{"compound": "C5GeSi4", "space_group": "Imm2", "method": "r2SCAN meta-GGA", "average volume per atom [Å^3/atom]": 10.6}
{"compound": "CdI4Zn", "space_group": "P-43n", "method": "r2SCAN meta-GGA", "average volume per atom [Å^3/atom]": 53.1}
{"compound": "CaCu2GeSnTe4", "space_group": "P1", "method": "r2SCAN+rVV10", "average volume per atom [Å^3/atom]": 27.7}
{"compound": "magnesium telluride", "space_group": "P4/nmm", "method": "optB86b-vdW", "average volume per atom [Å^3/atom]": 30.8, "experiment": "MgTe (P63mc): volume 32.42 Å³/atom (diffraction)"}